AlLiRb₂H₆ [P3̄m1, no. 164] | r²SCAN+rVV10 | average volume per atom 14.2 Å^3/atom
Th3Bi2Te [P4/mmm] | r²SCAN+rVV10 | average volume per atom 29.6 Å^3/atom
Hg₅Ca₇O₆Br₁₂ [P2₁/m, no. 11] | r²SCAN+rVV10 | theoretical density 5.23 g/cm³ | signed distance to the hull of all other phases (positive above) 13 meV per atom | atomization energy per atom 3.63 eV/atom
cuprous aluminum tetrabromide [P4̄2c, no. 112] | HSE06 hybrid DFT | computed E_g^dir 4.11 eV [experiment: optical gap = 4.39 eV (powder, diffuse reflectance onset)]
NbKB₂O₆ [Cc, no. 9] | r²SCAN+rVV10 | computed band-gap energy 4.25 eV
Tl2Cu2ThTe4 [C2/m] | r²SCAN+rVV10 | theoretical density 7.90 g/cm³ | signed distance to the hull of all other phases (positive above) 15 meV per atom | atomization energy per atom 3.89 eV/atom
KMgH3 [Pm-3m] | HSE06+D3 | computed band-gap energy 3.81 eV
SrBiO2Cl [I4mm] | HSE06 hybrid DFT | computed band-gap energy 3.13 eV [experiment: SrBiO2Cl (Cmcm): band gap = 3.5 eV (powder)]
BiOAt [P4/nmm] | r2SCAN meta-GGA | high-frequency dielectric constant ε_∞ (r2SCAN) 8.27
CsKPdSe2 [Pmmn] | HSE06 hybrid DFT | computed band-gap energy 1.79 eV
NaSrPtH6 [F-43m] | DFT (PBEsol) | E_f -0.47 eV/atom
PtLi₂Si [P4₂/mmc, no. 131] | r2SCAN meta-GGA | E_f -0.72 eV/atom
Al₂Ca₅Sb₆ [Pbam, no. 55] | r2SCAN meta-GGA | theoretical density 4.29 g/cm³ | signed distance to the hull of all other phases (positive above) -17 meV per atom | atomization energy per atom 3.48 eV/atom [experiment: density = 4.31 g/cm³ (theoretical density from unit cell)]
CuAg₂SbS₄ [Pmn2₁, no. 31] | HSE06 hybrid DFT | computed E_g^dir 0.82 eV
Li2BiO2(OH) [P21/m] | HSE06 hybrid DFT | computed band-gap energy 1.95 eV
SnCaRb₂O₄ [P2₁/m, no. 11] | r2SCAN meta-GGA | theoretical density 4.11 g/cm³ | signed distance to the hull of all other phases (positive above) 51 meV per atom | atomization energy per atom 4.35 eV/atom